Simulation summary

When ScPbO2F (P21/m) is calculated with TASK, the calculated band gap is 4.20 eV. When copper indium selenide (P3m1) is calculated with r²SCAN, the volume per atom is 24.6 Å^3/atom. In the lab, CuInSe2 (I-42d) shows a volume of 24.24 Å³/atom (diffraction). When Sc2PSe (P4/mmm) is calculated with GGA-PBEsol, the bulk modulus is 100 GPa. We ran HSE on C11b AlCr2 (+1% uniaxial deformation along [100]) (remark: without LO-TO splitting) and found that its top zone-centre optical mode is 436 cm^-1. We ran GGA-PBEsol on Mg2Hg2Se3Te (R3m) (-1% biaxial strain in the (11-20) plane) and found that its calculated band gap is 0.00 eV. When WMoO4 (P-421m) is calculated with LDA, the E_form is -2.36 eV/atom. When Sn3Si5 (R3m) is calculated with MS1, the calculated minimum vertical band gap is 0.570 eV. When CuSiSO2 (Pmc21) is calculated with r2SCAN+D3(BJ), the D(E) averaged from about 0.2 eV below to about 0.2 eV above E_F is 0.301 states/eV per atom and the spin polarization near E_F is -73.38 %. We ran PET-MAD-S 1.6 (machine-learned potential) on InAlRaTe4 (I222) (+2.4% uniaxial deformation along [100], cell otherwise fixed) (remark: without LO-TO splitting) and found that its top zone-centre optical mode is 298 cm^-1. When ZnCuY2 (P4/mmm) is calculated with GGA-PBEsol, the E_form is -0.28 eV/atom. When TeSeO6 (R-3) is calculated with evGW0@r2SCAN, the calculated minimum vertical band gap is 3.057 eV. We ran GGA-PBEsol on RuLaP (P4/nmm) and found that its C33 is 28.02 GPa, its C44 is 31.67 GPa, its Poisson's ratio (Hill) is 0.187, its v_L (polycrystal) is 3.950 km/s, its polycrystalline transverse sound velocity is 2.450 km/s and its elastic Debye temperature θ_D is 292.3 K. We ran GGA-PBEsol on GaPd2La (P63/mmc) (fixed ScPd2Ga cell) and found that its e-ph resistivity at 300 K (I ∥ ab) is 13.09 micro-ohm cm, its phonon-limited resistivity along the c axis at 300 K is 30.07 micro-ohm cm, its λ is 0.368 and its 300 K electron mean free path is 7.946 nm. We ran r²SCAN on MgCdAl4O8 (F-43m) and found that its min. optical phonon freq. at Γ (imag. as negative) is 166.8 cm^-1. When HfIr2In (I4/mmm) is calculated with GGA-PBEsol, the D(E) averaged from about 0.2 eV below to about 0.2 eV above E_F is 0.229 states/eV per atom, the Fermi velocity averaged over the Fermi surface is 8.764 10⁵ m/s, the G_H is 104.2 GPa, the modulus of elasticity (Hill average) is 270.5 GPa, the C11 is 320.2 GPa and the C12 is 160.4 GPa. When NbS2 (P63/mmc) is calculated with GFN1-xTB (tight binding) (remark: doubtful: it relaxed to a cell whose proportions differ from the given one's by over 8%), the D(E) averaged from about 0.4 eV below to about 0.4 eV above E_F is 0.929 states/eV per atom. When lithium metatitanate (Imm2) is calculated with PET-MAD-S 1.6 (machine-learned potential), the min. optical phonon freq. at Γ (imag. as negative) is 168.5 cm^-1, the directionally averaged lattice thermal conductivity κ_L at 300 K is 8.047 W/m-K and the average κ_L at 300 K (isotopically pure) is 8.127 W/m-K. Experimentally, Li2TiO3 (C2/c) has a thermal conductivity of 3 W/(m K) (polycrystal, 300 K, laser flash diffusivity and heat capacity). When Pt2Mn3 (P4/mmm) is calculated with GGA-PBEsol (remark: not the ground state; doubtful), the D(E) averaged from about 0.2 eV below to about 0.2 eV above E_F is 0.808 states/eV per atom, the spin polarization near E_F is 15.94 % and the largest local magnetic moment (spin contribution) is 3.721 μ_B. We ran EV93 on GeSiC2 (R3m) and found that its calculated minimum vertical band gap is 2.279 eV. When CoPt2W (Cmmm) is calculated with HISS, the D(E) averaged from about 0.4 eV below to about 0.4 eV above E_F is 0.279 states/eV per atom, the spin polarization near E_F is 1.24 % and the largest local magnetic moment (spin contribution) is 2.504 μ_B. When Al3IrNb2 (P63/mmc) is calculated with LDA, the E_form is -0.63 eV/atom. We ran GGA-PBEsol on Mo2WVSi8 (P4/mmm) (remark: without LO-TO splitting) and found that its top zone-centre optical mode is 439 cm^-1. We ran HSE on InSc4GaN6 (P3m1) and found that its calculated minimum vertical band gap is 2.162 eV. When rhombohedral graphite (carbon) (R-3m) (shear strain of +1.12% between the [1-100] and [11-20] directions) is calculated with optB88-vdW (remark: without LO-TO splitting), the top zone-centre optical mode is 1559 cm^-1. Experimentally, unstrained C (diamond, Fd-3m) has a highest zone-centre phonon of 1332 cm⁻¹ (single crystal, Raman).